First-principles data

Ca2ScBiO6 in P4/mmm, tetragonal, at the lattice parameters of Sr2ScBiO6 / PBE (remark: doubtful) / density of states within about 0.2 eV of the Fermi energy: 0.050 states/eV per atom
GeSc2SeTe3 in Imm2 / PBE / atomic volume: 28.0 A^3/atom
CsRbF2 in P4/mmm, tetragonal / SevenNet-l3i5+D3(BJ) (machine-learned potential) / isotropic shear modulus μ (Hill approximation): 9.16 GPa / Hill Young's modulus EH: 24.85 GPa / elastic constant C11: 42.17 GPa / elastic constant C12: 36.49 GPa / elastic constant C13: 7.20 GPa / elastic constant C33: 73.75 GPa
Rb2SnCl6 in Fm-3m / HSE06@PBE / calculated electronic band gap: 3.71 eV [experiment: optical gap = 4.42 eV (powder, diffuse reflectance)]
TiMo in Cmmm, orthorhombic, uniaxial strain ∥ [001]: +1% / LDA / density of states within about 0.2 eV of the Fermi energy: 1.130 states/eV per atom / avg. Fermi velocity vF: 4.728 10⁵ m/s / total energy per atom referenced to zero strain: 0.613 meV atom⁻¹ / axial stress under uniaxial loading (tensile positive): 1.507 GPa
Sn3GeO8 in I-42m, at 15 GPa / SevenNet-l3i5 (machine-learned potential) / atomic volume: 10.4 A^3/atom
boron thiophosphate (BPS4) in I222, orthorhombic, ε_biax = +2.4% in the (001) plane / rev-vdW-DF2 / calculated Eg^dir: 1.908 eV [experiment: unstrained BPS4 (alloy, Ibam): band gap = 3.3 eV (UV-vis-NIR spectroscopy)]
rock-salt lead monotelluride, uniaxial strain ∥ [001]: -1% / PET-OMAD-S (machine-learned potential) / total energy per atom referenced to zero strain: 1.285 meV atom⁻¹ / axial stress under uniaxial loading (tensile positive): -1.260 GPa
Si6C5Ge in Cm, monoclinic, uniaxial strain ∥ [001]: +0.8% / PBEsol / longest C–neighbour distance in the first coordination sphere: 2.016 Å / ⟨ε⊥⟩: -0.221 %
GeSi3O8 in P3m1 / rigid-ion Morse (force field) / atomic volume: 17.9 A^3/atom
Sr2MnGa3O8 in P21, monoclinic / PBE+U / lattice constant a: 5.508 Å / length of lattice vector b: 9.035 Å / cell parameter along the c axis: 8.426 Å / conventional unit-cell parameter β: 93.00 °
Ta2NbWO8 in C2/m, monoclinic, C2/m configuration / PBE / atomic volume: 11.8 A^3/atom
KLaC2O6 in Cm, monoclinic, ε_biax = +1.5% in the (001) plane / PBEsol / atomic volume: 13.6 A^3/atom
CoNiO4 in R-3m, rhombohedral, uniaxial strain ∥ [11-20]: -4.5% / PBE+D3(BJ) / ⟨ε⊥⟩: 1.265 %
wurtzite cadmium monosulfide in P63mc, hexagonal / PET-OMAD-S+D3(BJ) (machine-learned potential) / incompressibility: 65 GPa [experiment: bulk modulus = 60.7 GPa]
InCuOTe in Pmm2, orthorhombic / PBEsol / atomic volume: 20.4 A^3/atom
Ru2GeSi in P21, monoclinic, ε_biax = +1.5% in the (001) plane / PET-OMat-S (machine-learned potential) / atomic volume: 14.1 A^3/atom
NaLiAsPN4 in I-4, tetragonal / HSE06@PBE / calculated Eg^dir: 5.956 eV
In3PSb2 in Imm2, orthorhombic / PBEsol / Debye characteristic temperature from elastic data: 218.9 K
PbZrN2 in P3m1, at 4.5 GPa / PBE+D3(BJ) / relative change in volume ΔV/V0: -7.927 %
Ba4HfV3O12 in Cmmm, orthorhombic / r2SCAN / magnetic moment per atom: 0.15 Bohr magnetons per atom
FePdCo2 in I4/mmm, -2.4% biaxial strain in the (001) plane / r2SCAN / density of states within about 0.2 eV of the Fermi energy: 0.761 states/eV per atom / avg. Fermi velocity vF: 3.828 10⁵ m/s / spin polarization near the Fermi level: -66.83 % / maximum local spin moment: 3.027 Bohr magnetons / total energy per atom referenced to zero strain: 10.49 meV atom⁻¹ / mean in-plane normal stress in the tension-positive convention: -5.805 GPa
Mg2CdCo3O6 in P3m1, trigonal / PET-OMat-S (machine-learned potential) / incompressibility: 149 GPa
MnFePt6 in P4/mmm, tetragonal, ε_biax = +0.5% in the (100) plane / PBEsol / magnetic moment per atom: 1.08 Bohr magnetons per atom